Computed values

crystal & space group & system & theory & remark & result & lab value \\
\hline
AlFe$_{4}$GeO$_{8}$ & F$\bar{4}$3m & - & SevenNet-l3i5 (machine-learned potential) & - & bulk modulus B$_{0}$ 148 GPa & - \\
orthorhombic Sb2Se3 & Pnma & - & HSE06@PBE & - & computed minimum direct energy gap 1.292 eV & smallest direct gap 1.22 eV \\
ZrTi2C3 & P-3m1 & neutral C vacancy (next to 6 Ti), 24-atom cell, from the pure elements & r²SCAN+SOC & doubtful: it includes the strain energy of another functional's geometry & ΔE$_{f}$ 1.2 eV & - \\
NbSi$_{4}$Ti(110) & F222 & 6.2 Å thick film & SevenNet-l3i5 (machine-learned potential) & - & surface formation energy 2.3 J/m2 & - \\
fcc Al & - & - & MACE-MPA-0 (machine-learned potential) & - & volume per atom 16 Å³/atom & volume 16.60 Å³/atom (diffraction) \\
rock-salt SSr & Fm$\bar{3}$m & - & PBE+D3(BJ) & - & computed minimum direct energy gap 3.350 eV & smallest direct gap 4.83 eV (NaCl structure, 2 K, at X) \\
IIn & - & film with its surfaces parallel to the (010) planes, thickness ~12 Å, Tl replacing the outermost In atoms & HSE06@PBE & - & computed minimum direct energy gap 1.974 eV & - \\
AlGa$_{3}$Sb$_{4}$ & P$\bar{4}$3m & - & r²SCAN & - & unit-cell edge length a 6.148 Å & - \\